Compound & Symmetry & Case & Theory & Remark & Mean atomic volume [Å^3/atom] & expt. \\
\hline
orthorhombic Al$_5$Sb$_3$Se$_3$ & Pmm2, no. 25 & - & PET-MAD-S 1.6 (machine-learned potential) & - & 28.4 & - \\
trigonal Hf$_2$CN$_4$ & P-3m1, no. 164 & - & DFT (r2SCAN) & - & 12.3 & - \\
orthorhombic Al$_2$InP$_3$ & Imm2, no. 44 & - & DFT (r2SCAN) & - & 22.0 & - \\
rhombohedral AuScTe$_2$ & R-3m, no. 166 & - & vdW-DF-cx & - & 31.4 & - \\
AgSrCO₃F & P-6m2 & - & SevenNet-l3i5 (machine-learned potential) & - & 15.7 & - \\
tetragonal Al$_3$CuRu$_2$W$_2$ & P4mm, no. 99 & - & DFT (r2SCAN) & - & 14.5 & - \\
rhombohedral MoV$_3$Ta$_2$ & R-3m, no. 166 & - & DFT (PBEsol) & - & 15.1 & - \\
hexagonal ordered Sc$_2$In$_{0.5}$Al$_{0.5}$ & P-6m2, no. 187 & - & PET-MAD-S 1.6 (machine-learned potential) & - & 22.2 & - \\
SrAl4O7 & C2/c & -1% uniaxial strain along [010] & SevenNet-0 (machine-learned potential) & - & 13.4 & unstrained SrAl4O7 (C2/c): volume = 13.03 Å³/atom (diffraction) \\
hexagonal RuYP & P-62m, no. 189 & - & PET-OMat-S (machine-learned potential) & - & 17.0 & - \\
MgLaMn2Al & F222 & - & HSE12s & doubtful & 24.7 & - \\
rhombohedral NbCu$_3$S$_3$Se & R3m, no. 160 & - & DFT (PBEsol) & - & 20.4 & - \\
monoclinic NaK$_2$H$_2$F & Cm, no. 8 & -2.4% (001) biaxial strain & DFT (r2SCAN) & - & 17.8 & - \\
monoclinic ordered Ga$_{0.25}$Al$_{0.75}$P$_{0.75}$Sb$_{0.25}$ & Cm, no. 8 & - & hybrid DFT (HSE06) & - & 22.5 & - \\
cubic In$_2$Au & Fm-3m, no. 225 & uniaxially strained by +1.5% along [110] & DFT (PBEsol) & - & 23.4 & unstrained In2Au (Fm-3m): volume = 22.91 Å³/atom (diffraction) \\
Mg3AlB8 & P6/mmm & - & MACE-MPA-0 (machine-learned potential) & - & 9.1 & - \\
trigonal SnInAuCu$_3$ & P3m1, no. 156 & - & SevenNet-l3i5 (machine-learned potential) & - & 16.6 & - \\
In3Al2P2Sb3 & R3m & - & HISS & - & 28.4 & - \\
cubic Ga$_2$Sc$_6$O & Fm-3m, no. 225 & - & MACE-MPA-0 (machine-learned potential) & - & 18.8 & - \\
TaTiSi2 & Amm2 & - & SG4 & - & 14.7 & - \\
AgSn2 & Pnnm & - & DFT (r2SCAN) & - & 25.6 & - \\
tetragonal Al$_2$InPdBa & I4mm, no. 107 & - & DFT (r2SCAN) & - & 24.0 & - \\
rhombohedral ordered CdPbS$_{1.5}$Te$_{0.5}$ & R3m, no. 160 & - & DFT (r2SCAN) & - & 32.7 & - \\
orthorhombic ordered Si$_{0.5}$Sn$_{0.5}$ & Pmma, no. 51 & P = 8 GPa & DFT (PBEsol) & - & 24.0 & - \\